Simulation summary

We ran MACE-MPA-0 (machine-learned potential) on HgLaSbO in P4/nmm (using the LaHgAsO cell parameters) (remark: without LO-TO splitting) and found that its maximum zone-center phonon frequency (no LO-TO splitting) is 374 cm^-1.
We ran hybrid DFT (HSE06) on Al<sub>3</sub>Hf in Pm-3m (at 12 GPa) and found that its mean atomic volume is 15.4 Å³ per atom.
When V<sub>2</sub>NbN in C2/m is calculated with DFT (r2SCAN), the density ρ is 6.986 g/cm³, the avg. NN distance r<sub>NN</sub> is 2.014 Å, the cell parameter a is 7.961 Å, the b-axis length is 4.436 Å, the length of lattice vector c is 2.830 Å and the β (conventional cell) is 96.60 deg.
When ScK<sub>2</sub>CsP<sub>2</sub>O<sub>8</sub> in P-3m1 (-2.4% strain applied along the [11-20] axis) is calculated with DFT (r2SCAN) (remark: without LO-TO splitting), the maximum zone-center phonon frequency (no LO-TO splitting) is 1160 cm^-1.
We ran PET-OMat-S (machine-learned potential) on ZnCo<sub>4</sub>Sc in F-43m (uniaxial ε_[111] = +4.5%, ε<sub>⊥</sub> = 0) and found that its lowest Γ-point phonon frequency excluding acoustic modes (imaginary reported as negative) is 104.8 cm^-1.
When ZrTiTa2Nb4Ge4 in I4mm is calculated with DFT (r2SCAN), the density ρ is 9.246 g/cm³, the avg. NN distance r<sub>NN</sub> is 2.667 Å, the cell parameter a is 5.331 Å, the length of lattice vector c is 14.70 Å, the average distance d<sub>avg</sub> from Ti to the 5 nearest atoms is 2.724 Å and the average distance d<sub>avg</sub> from Zr to the 5 nearest atoms is 2.736 Å.
We ran mBEEF on BaO<sub>2</sub> in Immm and found that its mean atomic volume is 18.7 Å³ per atom. Measurements on BaO2 (I4/mmm) find a volume of 16.33 Å³/atom (diffraction).
When MgCdSi2Sb4 in I-4 is calculated with DFT (PBEsol), the C<sub>33</sub> is 61.72 GPa, the C<sub>44</sub> is 29.29 GPa, the highest Γ-point phonon frequency of the simulation cell is 333.4 cm^-1, the VRH Poisson's ratio is 0.308, the longitudinal sound velocity v<sub>l</sub> (polycrystalline) is 4.048 km/s and the speed of sound (shear waves, polycrystal) is 2.131 km/s.
When Zn<sub>2</sub>MgO<sub>3</sub> in P3m1 is calculated with DFT (LDA), the mean atomic volume is 11.4 Å³ per atom.
We ran DFT (PBEsol) on GeSi2 in Imma (at 4 GPa) (remark: without LO-TO splitting) and found that its maximum zone-center phonon frequency (no LO-TO splitting) is 519 cm^-1.
When wurtzite MgTe in P6<sub>3</sub>mc (uniaxial ε_[11-20] = -3%, ε<sub>⊥</sub> = 0) is calculated with DFT (LDA), the low-frequency dielectric constant is 7.7. In the lab, unstrained MgTe (β, wurtzite, P63mc) shows a static permittivity of 6.1.
We ran DFT (PBEsol) on GaCsCl<sub>3</sub> in P-1 (remark: doubtful) and found that its direction-averaged hole mass m<sub>h</sub> (harmonic mean) is 1.881 m_0.
We ran hybrid DFT (HSE06) on InTa<sub>3</sub> in P4/mmm (uniaxial ε_[001] = +2.4%, ε<sub>⊥</sub> = 0) and found that its average DOS within approximately ±0.2 eV of the Fermi level is 0.404 states/eV per atom and its ⟨v<sub>F</sub>⟩ is 4.850 10⁵ m/s.
We ran WC on SrBaFr<sub>2</sub>F<sub>6</sub> in Fm-3m and found that its conduction-band effective mass is 0.41 m_0.
We ran MACE-MPA-0 (machine-learned potential) on ZnCu<sub>4</sub>Hf in F-43m (remark: without LO-TO splitting) and found that its maximum zone-center phonon frequency (no LO-TO splitting) is 314 cm^-1.
We ran evGW0@PBEsol on Cd<sub>2</sub>MgSeTe<sub>2</sub> in Cm (at 4 GPa) and found that its calculated band gap is 2.19 eV.
When fluorite-type CoSi<sub>2</sub> in Fm-3m (+2% (110) biaxial strain) is calculated with DFT (PBEsol), the mean atomic volume is 12.7 Å³ per atom. As measured, unstrained CoSi2 (Fm-3m) has a volume of 12.87 Å³/atom (diffraction).
When Sn<sub>2</sub>Cs<sub>2</sub>Br<sub>4</sub>ClI in Amm2 is calculated with SevenNet-l3i5 (machine-learned potential), the mean atomic volume is 41.1 Å³ per atom.
We ran DFT (r2SCAN) on HfZrTi2Nb2N6 in Amm2 and found that its mean atomic volume is 10.8 Å³ per atom.
We ran DFT (LDA) on InSc<sub>2</sub>F<sub>7</sub> in Cmmm (remark: doubtful: it includes the strain energy of another functional's geometry) and found that its formation energy per atom is -3.69 eV per atom.
When LiSrCuCl5F in P1 is calculated with DFT (r2SCAN), the highest Γ-point phonon frequency of the simulation cell is 391.4 cm^-1, the highest spin magnetic moment among all atomic sites is 0.876 μB and the mixing energy relative to LiSrCuF<sub>6</sub> and LiSrCuCl<sub>6</sub> in the P312 structure is -5.159 meV per atom.
When In3Al2P2Sb3 in R3m is calculated with TASK, the calculated min. direct gap is 0.592 eV.
When Al<sub>4</sub>CuPdLa<sub>2</sub> in Amm2 is calculated with DFT (r2SCAN), the mean atomic volume is 21.0 Å³ per atom.
When Ba3As6N8O6 in P-3 is calculated with hybrid DFT (HSE06), the formation energy per atom is -0.85 eV per atom.
When Zn<sub>6</sub>InMg<sub>3</sub>Ca<sub>2</sub> in I4mm is calculated with DFT (PBEsol), the mean atomic volume is 19.5 Å³ per atom.
When WHfS<sub>2</sub>Te<sub>2</sub> in P3m1 is calculated with r2SCAN+rVV10, the lowest Γ-point phonon frequency excluding acoustic modes (imaginary reported as negative) is 16.73 cm^-1.
We ran DFT (r2SCAN) on hcp Co (+1% strain applied along the [1-100] axis) and found that its mean atomic volume is 10.6 Å³ per atom. Measurements on unstrained Co (P63/mmc) find a volume of 11.08 Å³/atom (diffraction).
We ran DFT (LDA) on chalcopyrite CdSnAs2 in I-42d (+1.6% biaxial strain in the (110) plane) (remark: without LO-TO splitting) and found that its maximum zone-center phonon frequency (no LO-TO splitting) is 221 cm^-1.
When TaAu<sub>3</sub>Se<sub>2</sub>Te<sub>2</sub> in Cmm2 is calculated with DFT (r2SCAN), the speed of sound (shear waves, polycrystal) is 1.419 km/s and the Θ<sub>D</sub> (elastic) is 152.2 K.
We ran DFT (r2SCAN) on Sn<sub>2</sub>BaS<sub>3</sub> in I4/mmm and found that its calculated min. direct gap is 0.599 eV.
When Ta<sub>2</sub>AlScO<sub>8</sub> in P2/m is calculated with hybrid DFT (HSE06), the calculated band gap is 3.87 eV.
We ran r2SCAN+D3(BJ) on BiSc<sub>2</sub>SbSe<sub>4</sub>Te<sub>2</sub> in Cm and found that its lowest Γ-point phonon frequency excluding acoustic modes (imaginary reported as negative) is 48.01 cm^-1.